Calculated properties

Task: estimate the PET-OMAD-S (machine-learned potential) result for Al₂As₃GaInSb (Cm).
Answer: volume 25.6 Å³/atom

Q: What does PET-OMAD-S (machine-learned potential) give for AlAsPt₂Ti₂ (Pmn2₁)?
A: The volume is 15.4 Å³/atom.

Q: What does DFT (PBEsol) give for Ag₄AlGa₃O₈ (R-3m)?
A: The volume is 11.7 Å³/atom.

Task: estimate the r2SCAN+D3(BJ)-ATM result for Ag₃Cd₃In₂ (Fmmm).
Answer: volume 19.8 Å³/atom

Q: What does DFT (PBE) give for C₃Ge₃Si₂ (P3m1)?
A: The volume is 13.9 Å³/atom.

Task: estimate the DFT (PBEsol) result for InPbTe₂ (P4/mmm).
Answer: volume 31.3 Å³/atom

Task: estimate the SevenNet-0 (machine-learned potential) result for hcp Na.
Answer: volume 37.5 Å³/atom
Measurements on it find a volume of 37.81 Å³/atom (5 K, diffraction).

Q: What does DFT (PBEsol) give for cubic BaO₃Ti (Pm-3m)?
A: The volume is 12.5 Å³/atom.
In the lab, it shows a volume of 12.87 Å³/atom (diffraction).

Task: estimate the PET-MAD-S 1.6 (machine-learned potential) result for ClFK₂ (Pma2).
Answer: volume 26.8 Å³/atom

Q: What does DFT-LDA give for N₄ScTi₃ (Pm-3m)?
A: The volume is 9.5 Å³/atom.

Task: estimate the MACE-MPA-0 (machine-learned potential) result for α-Ti (P6₃/mmc).
Answer: volume 17.3 Å³/atom
When it is measured, the volume is 17.66 Å³/atom (diffraction).

Q: What does PBE+D3 give for AlP3O9 (Cc)?
A: The volume is 11.7 Å³/atom.
Experiment gives AlP3O9 (P21/c) a volume of 13.98 Å³/atom (296 K, diffraction).

Task: estimate the non-SCC DFTB (tight binding) result for low cristobalite (O₂Si).
Answer: volume 13.5 Å³/atom
When it is measured, the volume is 14.40 Å³/atom (338 K, diffraction).

Q: What does DFT (PBEsol) give for zinc-blende SZn (F-43m)?
A: The volume is 19.2 Å³/atom.
In experiments on it, the volume is 19.84 Å³/atom (diffraction).

Q: What does DFT (PBEsol) give for AlO₃Y (R-3c)?
A: The volume is 10.1 Å³/atom.
In experiments on AlO3Y (P63/mmc), the volume is 12.34 Å³/atom (diffraction).

Task: estimate the DFT-LDA result for GeSb2Te4 (R3m).
Answer: volume 29.4 Å³/atom